DFT results

crystal & symmetry & system & experiment & theory & remark & result \\
\hline
AlGaP$_2$ & P-4m2, no. 115 & periodic 3/3 multilayer & - & PET-OMAD-S (machine-learned potential) & - & mean atomic volume 20.3 A^3/atom \\
ordered Sn0.5Ge0.5Te0.25S0.25Se0.5 & No. 6 & 1 + 1 superlattice & - & rev-vdW-DF2 & - & density 5.616 g/cm³; average nearest-neighbor distance 2.667 angstrom; length of lattice vector a 4.459 angstrom; b-axis lattice constant 4.069 angstrom; unit cell dimension c 11.41 angstrom; β (conventional cell) 90.15 degrees \\
Ta$_2$AsP & Imm2, no. 44 & - & - & SevenNet-0 (machine-learned potential) & - & bulk modulus B 176 GPa \\
FeCo$_2$Ni & P4/mmm, no. 123 & - & - & MEAM (force field) & - & second-order elastic constant C$_{44}$ 122.3 GPa; Poisson's ratio from the Hill-averaged bulk and shear moduli 0.316; longitudinal sound velocity v$_l$ (polycrystalline) 6.229 km s⁻¹; transverse acoustic velocity v$_T$ in polycrystalline form 3.228 km s⁻¹; Debye temperature from elastic constants 480.5 K \\
BaSrHfZrO$_6$ & P4/mmm, no. 123 & periodic 2/2 multilayer & - & PBE & - & density 6.679 g/cm³; average nearest-neighbor distance 2.255 angstrom; length of lattice vector a 4.187 angstrom; unit cell dimension c 16.75 angstrom; average nearest-neighbor distance around Zr (CN = 6) 2.098 angstrom; average nearest-neighbor distance around Hf (CN = 6) 2.089 angstrom \\
Pb$_2$HfZrO$_6$ & P4mm, no. 99 & periodic 2/2 multilayer & - & PBEsol & - & density 9.115 g/cm³; average nearest-neighbor distance 2.134 angstrom; length of lattice vector a 4.107 angstrom; unit cell dimension c 16.85 angstrom; average nearest-neighbor distance around Hf (CN = 6) 2.077 angstrom; average nearest-neighbor distance around Zr (CN = 6) 2.092 angstrom \\
Ni$_2$SnBi & P-3m1, no. 164 & periodic 4/4 multilayer & - & MACE-MPA-0 (machine-learned potential) & - & mean atomic volume 18.8 A^3/atom \\
SrPbPI & - & 2D sheet, bilayer, parallel stacking, Pb over Sr & - & rev-vdW-DF2 & - & length of lattice vector a 4.293 angstrom; average nearest-neighbor distance 2.997 angstrom; vertical distance between the top and bottom atoms 13.80 angstrom; centre-to-centre interlayer spacing 8.527 angstrom \\
antiperovskite Mn3GaC & Pm-3m & - & volume = 11.83 Å³/atom (diffraction) & PET-OMat-S (machine-learned potential) & - & mean atomic volume 11.0 A^3/atom \\
cubic BaTiO3 & Pm-3m & - & band gap = 3.41 eV (thermal gap from high-temperature equilibrium conductivity (above 600 C), conductivity minimum vs PO2) & HSE06 & - & calculated bandgap energy 3.18 eV \\
cadmium(II) iodide & - & 2D sheet, bilayer, parallel stacking, I over I & - & PBE+D3(BJ) & - & calculated bandgap energy 2.35 eV \\
In$_2$SeS & - & 2D sheet, untwisted bilayer, S facing a hollow of the other layer & - & r²SCAN+D3(BJ) & doubtful & ionization potential (IP) 5.97 eV \\
Li$_4$In$_2$SbAs & P4/mmm, no. 123 & periodic 1/1 multilayer & - & PBEsol & doubtful & density of electronic states g(E) within roughly 0.4 eV on either side of the Fermi level 0.281 states/eV per atom \\
HfV2TiSi8 & Amm2 & - & - & SevenNet-l3i5 (machine-learned potential) & - & mean atomic volume 14.3 A^3/atom \\
TaAgS$_2$ & P6$_3$mc, no. 186 & - & - & r2SCAN & - & density of electronic states g(E) within roughly 0.4 eV on either side of the Fermi level 0.134 states/eV per atom \\
cadmium(II) chloride & - & 2D sheet & - & PBE+D3 & - & electron affinity (EA) 4.11 eV \\